Formula & Symmetry & Case & Theory & Remark & Result & experimental value \\
\hline
MgCl$_{2}$ & - & sheet & SevenNet-0 (machine-learned potential) & - & average two-dimensional elastic modulus E$_{2D}$ 22.73 N/m & - \\
ZnMgO$_{2}$ & P3m1 & neutral zinc vacancy, biaxial ε$_{∥}$ = -1% on (0001), 36 atoms/cell & PBE & - & average displacement of first-nearest-neighbor atoms away from the defect site 0.231 Å; maximum host-atom displacement 0.350 Å & - \\
NiCu2Al & F-43m & - & SevenNet-0 (machine-learned potential) & - & lowest optical phonon frequency at Γ (imaginary shown as negative) 144.9 cm⁻¹ & - \\
Al$_{4}$CuRu & P4/mmm & neutral ruthenium vacancy, calculated in a cell of 24 atoms & PBEsol & - & average displacement of first-nearest-neighbor atoms away from the defect site -0.055 Å; maximum host-atom displacement 0.064 Å & - \\
CuCo & Pmmn & - & PBEsol & - & DOS near E$_{F}$ (about ±0.2 eV) 0.854 states/eV per atom; ⟨v$_{F}$⟩ 3.265 10⁵ m/s; electron spin polarization in an energy window around E$_{F}$ -63.07 %; largest on-site spin moment 1.595 Bohr magnetons & - \\
TlCsO & P-1 & - & PBEsol & - & computed band gap 1.38 eV & - \\
MoWTaP$_{3}$ & Cm & - & PBE & doubtful: it includes the strain energy of another functional's geometry & E$_{f}$ -0.66 eV/atom & - \\
Cu$_{2}$Pt & I4/mmm & - & r²SCAN & - & cell parameter a 2.784 Å; unit cell dimension c 9.907 Å & - \\
perovskite ZrBaS$_{3}$ & - & (001) surface plane, 10.5 Å slab & AM05 & doubtful: a label or description may not fit the structure that was computed & ionisation energy 5.58 eV & - \\
PbSn$_{2}$Ge$_{8}$Si$_{3}$ & Cm & - & PBE & - & crystallographic density D$_{x}$ 5.103 g/cm^3; nearest-neighbor distance averaged over all atoms 2.504 Å; cell parameter a 13.85 Å; lattice constant b 4.137 Å; unit cell dimension c 12.68 Å; ∠(a, c) of the conventional cell 96.11 ° & - \\
VNbTaN$_{3}$ & P3m1 & sulfur atom occupying a nitrogen lattice site (next to 3 Ta and 3 V), 1/12 substitution & PBE & doubtful: it includes the strain energy of another functional's geometry & substitution energy E$_{sub}$ 1.96 eV & - \\
GaInAsP & I2$_{1}$2$_{1}$2$_{1}$ & - & PET-OMAD-S (machine-learned potential) & - & E$_{f}$ -0.26 eV/atom & - \\
cubic Li$_{2}$S & - & neutral hydrogen at an interstitial site, S-rich limit, 48-atom supercell & r²SCAN & - & E$_{f}$ 2.12 eV & - \\
vacancy-ordered double perovskite SnCs$_{2}$Cl$_{6}$ & - & barium atom occupying a cesium lattice site, doped with 12.5% barium & mBJ & - & computed widest DOS gap near the Fermi level E$_{F}$ 3.447 eV; computed energy gap between occupied and unoccupied states 0.000 eV & undoped SnCs2Cl6 (Fm-3m): optical gap = 4.89 eV (powder, diffuse reflectance) \\
NbO$_{2}$ & C2/m & (100) surface plane, 12.4 Å slab & PBE & - & DOS near E$_{F}$ (about ±0.2 eV) 0.413 states/eV per atom & - \\
ScSbO$_{4}$ & I-4 & cadmium atom occupying a scandium lattice site, 1/8 substitution & r²SCAN & - & substitution energy E$_{sub}$ 8.90 eV & - \\